First-principles data

| Formula | Symmetry | experiment | Method | Mean atomic volume [Å^3/atom] |
|---|---|---|---|---|
| MgYPdAg | F-43m | - | r²SCAN | 20 |
| PbPt2Sc | Fm-3m | - | rMS-RPBEl | 19 |
| Al2NiTa | P4/mmm | - | rev-vdW-DF2 | 14 |
| AgCeGe | P63mc | volume = 22.98 Å³/atom (diffraction) | r²SCAN | 23 |
| Cd2Cs2K2SeTe3 | C2 | - | r²SCAN | 40 |
| PtSeTe | P-3m1 | - | r2SCAN+rVV10 | 23 |
| Ta2GeP | Pc | - | HISS+SOC | 16 |
| NiPd2Zn | Fm-3m | - | r²SCAN | 13 |
| Au2MgSe4Si | Pmn21 | - | PET-MAD-S 1.6 (machine-learned potential) | 25 |
| Pb4SSe2Te | Cmmm | - | r2SCAN-L | 30 |
| Al2CO | P-4m2 | - | r²SCAN | 11 |
| AgCsKSb | P21/m | - | BEEF-vdW | 41 |